compound, space group, system, method, remark, result, observed
L12 Ni3Fe, Pm-3m, -, PBEsol+SOC, -, mean density of states in a window of roughly ±0.4 eV centred on EF 0.905 states/eV per atom; maximum local spin moment 2.858 μ_B; largest single-atom μ_orb (magnitude) 0.057 μ_B, "ordered moment 2.75 μB (for Fe, neutron diffraction)"
MgZnSn, Cmc2₁, "gallium substituting for zinc (Ga(Zn)), 1 of 8 replaced", DFT-LDA, -, mean density of states in a window of roughly ±0.4 eV centred on EF 0.300 states/eV per atom, -
Ni₃GeSe₄, I-42m, -, r²SCAN, -, mean density of states in a window of roughly ±0.4 eV centred on EF 0.770 states/eV per atom, -
SrYO, P-1, "neutral vacancy on the strontium sublattice (V(Sr)) (12-fold site), 36-atom simulation cell", GGA-PBEsol, -, mean density of states in a window of roughly ±0.4 eV centred on EF 0.798 states/eV per atom, -
SrMg₂Rh, R3m, -, GGA-PBEsol, -, mean density of states in a window of roughly ±0.4 eV centred on EF 0.500 states/eV per atom, -
ZrTi₅N₆, P4/mmm, -, HSE, -, mean density of states in a window of roughly ±0.4 eV centred on EF 0.320 states/eV per atom, -
yuanjiangite (AuSn), -, "silicon substituting for tin (Si(Sn)), 4.17% Si doping", HSEsol, doubtful, mean density of states in a window of roughly ±0.4 eV centred on EF 0.351 states/eV per atom, -
MoReS₃Te, Pm, "bismuth substituting for molybdenum (Bi(Mo)) (3-fold site), 1 of 4 replaced", HSE, -, mean density of states in a window of roughly ±0.4 eV centred on EF 0.268 states/eV per atom, -
WRuCo2, P4/mmm, "neutral W-on-Ru antisite, 32-atom cell", HSE, -, mean density of states in a window of roughly ±0.4 eV centred on EF 0.372 states/eV per atom, -
Mg₃ScZn₈, P3m1, -, GGA-PBEsol, -, mean density of states in a window of roughly ±0.4 eV centred on EF 0.357 states/eV per atom, -
Ta₂W₃, R-3m, "neutral vacancy on the tungsten sublattice (V(W)) (next to 6 Ta and 2 W), 35-atom simulation cell", GGA-PBEsol, -, mean density of states in a window of roughly ±0.4 eV centred on EF 0.545 states/eV per atom, -
Y3ZrIr8, Cm, -, GGA-PBEsol, "doubtful: the average over energy may be far from the value at the Fermi level itself, and can even change the other way", mean density of states in a window of roughly ±0.4 eV centred on EF 0.737 states/eV per atom, -
Nb₅CrCN₅, Pm, "bismuth substituting for niobium (Bi(Nb)) (site 5 of 5), 1 of 10 replaced", optB88-vdW, not the ground state, mean density of states in a window of roughly ±0.4 eV centred on EF 0.384 states/eV per atom; near-EF spin polarization 5.47 %; total spin moment per cell 5.943 μ_B; maximum local spin moment 2.849 μ_B, -
GdCoSi₃, I4mm, "nickel substituting for silicon (Ni(Si)) (5-fold site), 1 of 15 replaced", GGA-PBEsol, -, mean density of states in a window of roughly ±0.4 eV centred on EF 0.379 states/eV per atom; near-EF spin polarization -12.06 %; total spin moment per cell 34.49 μ_B; maximum local spin moment 6.939 μ_B, -
Ra₂CuPoO₆, Fm-3m, -, BEEF-vdW, -, mean density of states in a window of roughly ±0.4 eV centred on EF 0.367 states/eV per atom, -
TaSiTe, P4/nmm, -, DFT-LDA, -, mean density of states in a window of roughly ±0.4 eV centred on EF 0.435 states/eV per atom, -
Ca4La2As3O2, I4/mmm, "neutral O interstitial, 44-atom cell", r²SCAN, doubtful, mean density of states in a window of roughly ±0.4 eV centred on EF 0.149 states/eV per atom, -
BaAu3Si, C2/m, "Hf substituting for Ba, 1 in 6", HSE, -, mean density of states in a window of roughly ±0.4 eV centred on EF 0.309 states/eV per atom, -
ScNi₂Ag, P4/mmm, "lutetium substituting for scandium (Lu(Sc)), 25% Lu doping", v2-sregTM, "doubtful: differences from other cells or methods may come from unequal k-meshes, smearings or other settings", mean density of states in a window of roughly ±0.4 eV centred on EF 0.420 states/eV per atom, -
Ca₂AuAg, Fm-3m, "neutral vacancy on the gold sublattice (V(Au)), 32-atom simulation cell", HSE12s, -, mean density of states in a window of roughly ±0.4 eV centred on EF 0.571 states/eV per atom, -
TiMo₅Pt₂, P-4m2, -, r²SCAN, -, mean density of states in a window of roughly ±0.4 eV centred on EF 0.972 states/eV per atom, -
Ti₁₀PtSb₅, I422, -, r2SCAN+D3(BJ)-ATM+SOC, -, mean density of states in a window of roughly ±0.4 eV centred on EF 0.829 states/eV per atom, -
Au₁₄ZnIn, P4/mmm, -, HSE, -, mean density of states in a window of roughly ±0.4 eV centred on EF 0.273 states/eV per atom, -
Sc5Se4, I4/m, -, GGA-PBEsol, -, mean density of states in a window of roughly ±0.4 eV centred on EF 0.801 states/eV per atom, -
TiNbRu2, P4/mmm, "neutral Nb vacancy, 32-atom cell", HSE, -, mean density of states in a window of roughly ±0.4 eV centred on EF 0.342 states/eV per atom, -
Sr₂PdAg₃Zn₄, P-4m2, "mercury substituting for zinc (Hg(Zn)) (site 1 of 3), 12.5% Hg doping", GGA-PBEsol, -, mean density of states in a window of roughly ±0.4 eV centred on EF 0.457 states/eV per atom, -
Sr₃Ir₄Sn₄, I-42m, -, r²SCAN, -, mean density of states in a window of roughly ±0.4 eV centred on EF 0.462 states/eV per atom, -
Ni₇Ge₄, P-6m2, -, DFT-LDA, -, mean density of states in a window of roughly ±0.4 eV centred on EF 0.542 states/eV per atom, -
Nb₅Ge₃, Fmmm, -, r2SCAN+SOC, -, mean density of states in a window of roughly ±0.4 eV centred on EF 0.405 states/eV per atom, -
WMoAl10, P312, "Sn substituting for Al (site 1 of 5), 1 in 30", optB88-vdW, -, mean density of states in a window of roughly ±0.4 eV centred on EF 0.208 states/eV per atom, -
TaW₃Se₆Te₂, P3m1, "arsenic substituting for tellurium (As(Te)) (next to 3 Ta), 1 of 6 replaced", DFT-LDA, -, mean density of states in a window of roughly ±0.4 eV centred on EF 0.272 states/eV per atom, -
YSi, P21/m, -, BLYP, -, mean density of states in a window of roughly ±0.4 eV centred on EF 0.570 states/eV per atom, -